Ca2TiSe4 in P2/c by r²SCAN -> net magnetic moment 0.00 μB/atom
AgGaTeI2 in Cm, temperature: 500, phases: crystal by r2SCAN+rVV10 -> volume of the crystal at 500 K, by ab initio dynamics 34.83 Å³ per atom
Li6Fe5CoAs6 in C222 by r²SCAN -> net magnetic moment 0.00 μB/atom
Ag2CoGe2Te5 in R-3m by r2SCAN+rVV10 -> volume 24.2 Å³/atom
B4CN4 in Cm by r2SCAN+rVV10 -> shear modulus 103 GPa, Young's modulus 251 GPa
beta-C2S by HSE06 -> calculated band gap 6.65 eV
W6Mn23 in R-3m by r²SCAN -> bulk modulus 118 GPa
FeSc3O6 in P-1 by r2SCAN+U -> largest atomic moment 4.00 μB, magnetisation 0.00 T, lead of parallel spins over the best other order -72 meV per magnetic atom
mullite-type Bi2Fe4O9 by r2SCAN+U -> net magnetic moment 0.00 μB/atom
Hf7S9 in Cm by r2SCAN+rVV10 -> formation energy -1.77 eV/atom
CaCr2Bi2 in P-3m1 by r²SCAN -> density 6.65 g/cm³, energy above competing phases 175 meV/atom, cohesive energy 2.92 eV/atom, states at Fermi level 0.30 per eV per atom
BiHg3Se3SBr in P6_3mc by r2SCAN+rVV10 -> volume 27.5 Å³/atom
Mg10Ge3O16 in R-3m, no spin by r²SCAN -> volume 9.9 Å³/atom
CaSc2Ni in P2_1/m by r²SCAN -> volume 24.9 Å³/atom
Ti5Cu8Ga3 in Pmmm by r²SCAN -> density 7.32 g/cm³, energy above competing phases 51 meV/atom, cohesive energy 4.16 eV/atom, states at Fermi level 0.30 per eV per atom
Li2BiIO5 in P-1 by r²SCAN -> density 5.89 g/cm³, energy above competing phases 101 meV/atom, cohesive energy 3.56 eV/atom
Ba4SrO5 in I4/m by HSE06 -> calculated band gap 3.49 eV
Sr2WO4S in P2/c by r²SCAN -> density 4.85 g/cm³, energy above competing phases 77 meV/atom, cohesive energy 5.94 eV/atom
LuSbO4 in P2_1/c, no spin by r²SCAN -> density 8.22 g/cm³, cohesive energy 5.64 eV/atom
AcAs in P6_3/mmc by G₀W₀@r2SCAN (with r2SCAN's spin-orbit coupling added) -> calculated least direct gap by G0W0 with spin-orbit coupling 0.56 eV, calculated excess of the least direct gap over the band gap by G0W0 with spin-orbit coupling 0.00 eV
MgZnScAlS5 in P21/m by optB86b-vdW -> calculated band gap 1.56 eV
Zn2Sc2S5 in Cm by r2SCAN+rVV10 -> net magnetic moment 0.00 μB/atom
V4Rh in C2/m by PBEsol+DMFT at 600 K with a fixed double counting, paramagnetic -> paramagnet's gap by DMFT 0.0 eV, mass enhancement by DMFT 1.26, electronic heat capacity coefficient γ by DMFT, per formula unit 10.8 mJ/(mol K²), largest instantaneous local moment along one axis by DMFT 1.89 μB, paramagnet's largest lasting local moment along one axis by DMFT 0.21 μB
TbZrVO6 in P4/nmm by r²SCAN -> density 5.66 g/cm³, energy above competing phases 239 meV/atom
boric oxide in I2_13 by r2SCAN+rVV10 -> bulk modulus 1 GPa; vs experiment: B2O3 (amorphous, glass): bulk modulus 14.2 GPa (ultrasonic)
LaYNiS5 in Cc by r2SCAN+rVV10 -> net magnetic moment 0.00 μB/atom
Fe3N3H2 in P1 by r²SCAN -> volume 10.2 Å³/atom
Ti6VTc3O20 in I4_1md by r2SCAN+U -> formation energy -2.75 eV/atom
Zr2Fe2In in Cmmm, (001)-oriented surface by r²SCAN -> surface energy 1.78 J/m2
CaMnBeP2 in P4/nmm, (001) surface by r²SCAN (remark: may be polar) -> surface energy 1.42 J/m2
manganous nitrate in Pa-3 by r2SCAN+U -> volume 12.5 Å³/atom; vs experiment: volume 11.85 Å³/atom (diffraction)
ScVO4 in P2/c by r²SCAN -> density 4.34 g/cm³, energy above competing phases 57 meV/atom, cohesive energy 6.43 eV/atom; vs experiment: ScVO4 (I41/amd): density 3600 kg/m³